Within r2SCAN, Ni5Ag (Cmmm) (at the lattice parameters of Ni5In) is found to have a mean density of states in a window of roughly ±0.2 eV centred on E_F of 1.271 states/eV per atom, a DOS spin polarization near E_F of -76.31 % and a largest on-site spin moment of 0.788 Bohr magnetons.
SnPt2S4Se2 (P3m1) (+1.5% uniaxial strain along [1-100]) was studied in rVV10 (remark: without LO-TO splitting), where its highest optical phonon frequency at Γ equals 308 1/cm.
In4Se5S (Cm) (uniaxial strain ∥ [010]: +2.4%) was studied in r2SCAN+D3(BJ), where its lattice parameter along the a axis equals 18.80 Å, its b equals 4.003 Å, its lattice parameter c equals 6.873 Å, its crystallographic density D_x equals 5.720 g/cm^3, its avg. NN distance r_NN equals 2.603 Å and its minimum distance from Se to its nearest neighbors equals 2.616 Å.
Mg2Ni4As3P (Amm2) was studied in r2SCAN, where its mean density of states in a window of roughly ±0.4 eV centred on E_F equals 0.442 states/eV per atom and its max. Γ phonon freq. (computed cell) equals 411.0 1/cm.
As measured, AuI (P42/ncm) has a volume of 32.48 Å³/atom (diffraction). Within rVV10, AuI (Cmme) is found to have an average volume per atom of 33.1 A^3/atom.
Within HSE06, MnGeN2 (P6_3/mmc) (remark: doubtful) is found to have an average volume per atom of 10.6 A^3/atom.
Within HSE06, V6Sn2O (P-3m1) is found to have a calculated band gap of 0.00 eV.
LaAu2Ge2 (I4/mmm) was studied in PBEsol, where its average volume per atom equals 20.4 A^3/atom.